Computed values

| Crystal | Symmetry | System | Method | Remark | Result | expt. |
|---|---|---|---|---|---|---|
| BiSnSbS4 | - | 2D sheet | r2SCAN | doubtful | valence band maximum below the vacuum level 6.03 eV | - |
| monoclinic Mo2HfN3 | C2/m | C2/m order with 33% unlike pairs | PBE | - | mean density of states in a window of roughly ±0.4 eV centred on EF 0.369 states/eV per atom | - |
| trigonal AlGa2PAs2 | P3m1 | +1.5% biaxial strain in the (11-20) plane, other dimensions held | r2SCAN | - | me* 0.08 m₀ | - |
| tetragonal AlFeLa2O6 | P4/mmm | at 3 GPa | TPSS | doubtful | maximum local spin moment 2.073 μ_B | - |
| orthorhombic Co3Ir | Cmmm | - | PBE | - | lattice constant a 5.157 Å; unit-cell edge length b 7.170 Å; c-axis length 2.595 Å; density 12.77 g/cm^3; average nearest-neighbor distance ⟨dNN⟩ 2.561 Å | - |
| brucite MgH2O2 | P-3m1 | - | r2SCAN+rVV10 | - | direction-averaged hole mass mh (harmonic mean) 1.313 m₀; GH 48.19 GPa; Young's modulus E in the Hill approximation 115.7 GPa; C11 183.4 GPa; C12 51.85 GPa | shear modulus = 33.4 GPa (Brillouin elastic constants), C11 = 156.7 GPa (brucite, trigonal, single crystal, 300 K, Brillouin scattering), C12 = 44.4 GPa (brucite (CdI2-type, trigonal), single crystal, 300 K, Brillouin spectroscopy) |
| Ni3Cu3InBi | Pm | +1% biaxial strain in the (001) plane | PBEsol | - | lattice constant a 4.946 Å; unit-cell edge length b 4.263 Å; c-axis length 5.235 Å; density 10.39 g/cm^3; average nearest-neighbor distance ⟨dNN⟩ 2.545 Å; shortest center-to-vertex distance in the In coordination polyhedron 2.614 Å | - |
| zinc-blende ZrC | F-43m | - | PBEsol | - | calculated Eg^dir 0.477 eV | - |
| monoclinic Mn2Cs6O7 | P2_1/c | - | r2SCAN | - | maximum local spin moment 2.620 μ_B | - |
| orthorhombic ordered BaZr0.5Ti0.5O3 | Amm2 | - | WC | - | volume 13.6 A^3/atom | - |
| cubic TlAgTiMg | F-43m | - | PET-OMat-S (machine-learned potential) | - | volume 19.7 A^3/atom | - |
| α-Mg3Bi2 | P-3m1 | - | BLYP+D3(BJ) | - | GH 20.16 GPa; Young's modulus E in the Hill approximation 52.33 GPa; C11 70.91 GPa; C12 38.66 GPa; C13 22.40 GPa; C33 80.50 GPa | shear modulus = 13.4 GPa (resonant ultrasound spectroscopy), Young's modulus = 36 GPa (by resonant ultrasound spectroscopy) |
| orthorhombic ordered Cd0.5Hg0.5S | Ima2 | - | MACE-MPA-0+D3(BJ) (machine-learned potential) | - | formation energy -0.44 eV per atom | - |
| rhombohedral SrSbFeMnO6 | R3 | - | PBE | - | total magnetic moment per atom 0.80 μ_B/atom | - |
| hexagonal diamond Sn | P63/mmc | - | PET-OMat-S (machine-learned potential) | - | lowest Γ-point phonon frequency excluding acoustic modes (imaginary reported as negative) 30.33 cm⁻¹ | - |
| tetragonal ZnPtSeTe | P4/mmm | - | LDA | doubtful: it includes the strain energy of another functional's geometry | formation energy -0.22 eV per atom | - |
| TiAlAs2 | P-4m2 | - | PBE | - | density 3.842 g/cm^3; average nearest-neighbor distance ⟨dNN⟩ 2.502 Å; lattice constant a 4.039 Å; c-axis length 5.954 Å; ⟨dNN⟩ (As site, 4-fold coordination) 2.509 Å | - |
| rhombohedral MoSTe | R3m | +2% uniaxial strain along [1-100] | PET-OMat-S+D3(BJ) (machine-learned potential) | without LO-TO splitting | highest optical phonon frequency at Γ 422 cm⁻¹ | - |
| orthorhombic Al3Cu2Ir | Fmm2 | at 3 GPa | r2SCAN | - | volume 13.4 A^3/atom | - |
| Sn2CGe | Pmm2 | at 1.5 GPa | PBEsol | - | mean density of states in a window of roughly ±0.2 eV centred on EF 0.297 states/eV per atom; mean carrier speed at the Fermi energy 7.686 10⁵ m/s | - |
| orthorhombic AlIn2PSb2 | Imm2 | - | PET-OMAD-S (machine-learned potential) | - | incompressibility 51 GPa | - |
| monoclinic Cr2VNb4N7 | C2/m | - | PBEsol | doubtful | calculated band gap 0.00 eV | - |
| rhombohedral CoPd | R-3m | - | revPBE | not the ground state | mean density of states in a window of roughly ±0.4 eV centred on EF 1.606 states/eV per atom; maximum local spin moment 1.984 μ_B | CoPd (alloy, Fm-3m): ordered moment = 2 μB (for Co, neutron diffuse scattering) |
| rutile (TiO2) | - | +1.5% biaxial strain in the (001) plane, other dimensions held | GW (G0W0 from PBE) | - | calculated Eg^dir 3.280 eV | unstrained TiO2 (rutile, P42/mnm): smallest direct gap = 3.2 eV |
| PbSe | - | sheet, +1.2% biaxial strain in its plane | HSEsol | - | calculated band gap 1.83 eV | - |
| tetragonal CaFCl | P4/nmm | -1.5% biaxial strain in the (001) plane | PBE | - | direction-averaged hole mass mh (harmonic mean) 4.938 m₀ | - |
| RbLiF2 | C2/c | - | PBEsol | - | me* 0.54 m₀ | - |
| orthorhombic CsGeI2Br | Fmmm | - | PBE | - | density 4.389 g/cm^3; average nearest-neighbor distance ⟨dNN⟩ 3.145 Å; lattice constant a 8.679 Å; unit-cell edge length b 11.83 Å; c-axis length 15.90 Å | - |
| AgCsF3 perovskite | I4/mcm | - | PBEsol | doubtful: it includes the strain energy of another functional's geometry | formation energy -1.85 eV per atom | - |
| WO2 | - | 2D sheet | HSE06@PBE | - | calculated band gap 2.25 eV | - |
| cubic VKRb2F6 | Fm-3m | - | CHGNet 0.3.0 (machine-learned potential) | - | volume 18.6 A^3/atom | volume = 17.36 Å³/atom (diffraction) |
| CrSe2 | P-3m1 | -1.5% biaxial strain in the (0001) plane | vdW-DF-cx | - | mean density of states in a window of roughly ±0.2 eV centred on EF 0.569 states/eV per atom; mean carrier speed at the Fermi energy 3.684 10⁵ m/s; spin polarization around the Fermi energy 71.96 %; maximum local spin moment 2.438 μ_B | - |